Computed values

Task: estimate the DFT-PBE result for Al1 Cu2 In1 O4 (Imm2).
Answer: longest distance from Al to its first shell of neighbours 2.007 Å

Q: What does DFT (LDA) give for Al2 C2 La3 Mn3 (P-4m2) (under an applied pressure of 12 GPa)?
A: The magnetic moment is 0.56 μB/atom.

Q: What does PBE+D3(BJ) give for ordered Sr0.5Ca0.5H2 (Pmn2_1)?
A: The formation energy is -0.63 eV/atom.

Q: What does DFT-r2SCAN give for KBiHf2O6 (Amm2)?
A: The electron effective mass is 1.12 m_e.

Q: What does MACE-MPA-0 (machine-learned potential) give for Co1 Mo1 Ru2 (P4/mmm) (in the unit cell of NbRu2Co)?
A: The shear modulus (Hill average) is 128.7 GPa, the Young's modulus (Hill average) is 326.5 GPa, the elastic constant C11 is 362.2 GPa, the elastic constant C12 is 166.4 GPa, the elastic constant C13 is 172.1 GPa and the elastic constant C33 is 371.0 GPa.

Measurements on unstrained SnO2 (P42/mnm) find a band gap of 3.47 eV (298 K).
Task: estimate the GW (G0W0@PBE) result for anatase-type SnO2 ((001)-plane biaxial strain: -1.2%).
Answer: theoretical band gap 3.24 eV

Task: estimate the GFN1-xTB (tight binding) result for Si5GeN8 (Cc) (-2.4% uniaxial strain along [100]).
Answer: energy relative to the unstrained cell 4.601 meV/atom and uniaxial stress, positive in tension -5.239 GPa

Q: What does DFT-PBEsol give for La2 O9 V2 (C2/m)?
A: The volume is 13.1 Å³/atom.

Q: What does DFT-PBEsol give for C15 CaAl2 (Fd-3m)?
A: The lowest optical phonon at the zone centre (negative if imaginary) is 183.5 cm⁻¹.

Q: What does DFT-PBEsol give for 4H-SiC (P63mc) (-1% biaxial strain in the (0001) plane)?
A: The energy relative to the unstrained cell is 4.002 meV/atom and the mean in-plane stress, positive in tension is -6.231 GPa.

Task: estimate the PBE+D3(BJ) result for Al4TeSeS2 (P3m1).
Answer: volume 24.3 Å³/atom

Q: What does PET-MAD-S 1.6 (machine-learned potential) give for Hf1 N4 Ti1 Zr2 (Pmm2) (+1.5% uniaxial strain parallel to [100])?
A: The volume is 11.5 Å³/atom.

Q: What does PET-OMat-S (machine-learned potential) give for a 2D sheet of Mo1 S2 (ε = +3% along the shortest lattice translation, zero transverse strain) (remark: without LO-TO splitting)?
A: The highest zone-center phonon is 453 cm-1.

Task: estimate the MACE-MPA-0 (machine-learned potential) result for Zn4S2SeTe (Pmm2).
Answer: bulk modulus 55 GPa

When unstrained TiSe2 (P-3m1) is measured, the volume is 21.80 Å³/atom (diffraction).
Task: estimate the PBE+D3(BJ) result for 1T-TiSe2 ((0001)-plane biaxial strain: -1.5%).
Answer: volume 20.1 Å³/atom

Q: What does DFT-PBEsol give for ordered Sn0.125Si0.375Ge0.5 (P-43m) (under biaxial strain of +2% in the (001) plane, other dimensions fixed) (remark: doubtful: the gap is so narrow that the bands may be crossed or inverted)?
A: The theoretical band gap is 0.07 eV.

Task: estimate the DFT-PBEsol result for Br5 Cd1 Cl1 Cs2 Sn1 (Amm2) (under an applied pressure of 2 GPa).
Answer: theoretical band gap 0.24 eV

Q: What does PBE+U give for B1 Ga1 Mn1 O4 (Ccc2)?
A: The formation energy is -2.41 eV/atom.

Q: What does PET-OMat-S+D3(BJ) (machine-learned potential) give for rutile-type ZrO2 ((100)-plane biaxial strain: -1.2%)?
A: The energy relative to the unstrained cell is 3.169 meV/atom and the mean in-plane stress, positive in tension is -3.406 GPa.

Q: What does PBE+D3(BJ) give for ordered GaSe0.75S0.25 (P3m1)?
A: The lattice constant a is 3.739 Å, the lattice constant c is 15.78 Å, the density is 4.762 g/cm³ and the mean distance to the nearest neighbour is 2.445 Å.

As measured, Mo1 S2 Se2 W1 (alloy, P63/mmc) has an optical gap of 1.74 eV (nanostructure, UV-Vis absorbance).
Q: What does DFT-r2SCAN give for Mo1 S2 Se2 W1 (Pm) ((001)-plane biaxial strain: -1.5%)?
A: The theoretical band gap is 0.89 eV.

Task: estimate the rSCAN result for orthorhombic MnAl6.
Answer: density of states within about 0.4 eV of the Fermi level 0.307 states/eV per atom

Q: What does PBE0@PBE give for K2Al2SO3 (R-3m)?
A: The theoretical band gap is 4.82 eV.

Task: estimate the WC result for LiIn3Ga3Bi (P4mm).
Answer: volume 22.5 Å³/atom